Calculated properties

Ge1 N4 Si1 Sn1 (No. 6) | PBE | lattice constant a: 8.050 Å | lattice constant b: 3.151 Å | c-axis length: 8.162 Å | density: 4.984 g/cm^3 | avg. NN distance r_NN: 1.841 Å | interaxial angle β in the conventional cell: 117.6 deg
Cu1 K1 N2 Te1 (No. 115) | LAK (remark: doubtful) | mean density of states in a window of roughly ±0.2 eV centred on E_F: 0.332 states/eV per atom
cubic inverse perovskite Ca3GeO | r2SCAN+rVV10 | mean atomic volume: 21 Å³ per atom [lab value: volume = 21.14 Å³/atom (diffraction)]
α-MnS | PBE (remark: not the ground state) | density: 4.282 g/cm^3 [lab value: density = 3990 kg/m³ (298 K)]
zircon (ZrSiO4), +0.5% (100) biaxial strain | r2SCAN | c-axis length: 6.026 Å | density: 4.595 g/cm^3 | avg. NN distance r_NN: 1.712 Å | shortest O–neighbor distance in the first coordination shell: 1.628 Å | longest O bond length in the first coordination shell: 1.629 Å | perpendicular strain ε_⊥ along the (100) normal: -0.261 % [lab value: unstrained ZrSiO4 (zircon, I41/amd): a = 6.59, c = 5.99 Å, density = 4.7 g/cm³ (mineral)]
Ga1 Sb1 Se3, 2D slab | PBEsol (remark: doubtful) | electron affinity (EA): 4.6 eV
Pb1 Sb2 Sn1 (No. 187) | LDA | lattice constant a: 5.148 Å | c-axis length: 6.076 Å | density: 6.782 g/cm^3 | avg. NN distance r_NN: 2.972 Å
Cs1 Lu1 O6 Sn2 (No. 38), 1.5 GPa | AM05 | mean atomic volume: 14 Å³ per atom
Cu3 Ni2 (No. 166) | r2SCAN (remark: doubtful) | largest local magnetic moment (spin contribution): 0.367 μB
YInN2 (P4/nmm) | PBE (remark: without LO-TO splitting) | highest Γ-point phonon frequency: 579 1/cm
Ge3 O8 Sn1 (No. 12) | PBEsol | electron effective mass m*: 0.23 m₀
Ba2 Hf1 S4 (No. 139), -0.75% (100) biaxial strain | PBE | strain energy per atom: 1.327 meV per atom | ⟨σ_∥⟩ (tension positive): -1.036 GPa